DFT results

At the MACE-MPA-0 (machine-learned potential) level, tetragonal Ca2BiTaO6 (space group No. 87) (remark: without LO-TO splitting) shows a highest optical phonon frequency at Γ of 778 1/cm. When CdO (rocksalt, Fm-3m) at ambient pressure is measured, the highest zone-centre phonon is 262 cm⁻¹ (infrared measurements). At the PBEsol level, B1 CdO (under 6 GPa) (remark: without LO-TO splitting) shows a highest optical phonon frequency at Γ of 287 1/cm.